Calculated properties

Task: estimate the HSEsol result for Ir6WMn in P-6m2, No. 187 (remark: not the ground state).
Answer: V/N 14 Å3/atom

Q: What does GAM give for Al4GaPAs4 in Cm, No. 8?
A: The V/N is 23 Å3/atom.

Q: What does PET-OMAD-S+D3(BJ) (machine-learned potential) give for Hf2S3Se in Pm, No. 6?
A: The V/N is 21 Å3/atom.

Q: What does DFT (PBEsol) give for CoNi2Cu in I4/mmm?
A: The V/N is 11 Å3/atom.

Q: What does DFT (PBEsol) give for Pd3Al in I4/mcm?
A: The V/N is 14 Å3/atom.

Task: estimate the HSE06 hybrid DFT result for Ca2ScIn3O8 in Cm.
Answer: V/N 12 Å3/atom

Q: What does r2SCAN meta-GGA give for ZrHf2Se4 in P1, No. 1?
A: The V/N is 22 Å3/atom.

Task: estimate the r2SCAN meta-GGA result for L21 GaNi2V.
Answer: V/N 12 Å3/atom
Experiment gives it a volume of 12.23 Å³/atom (diffraction).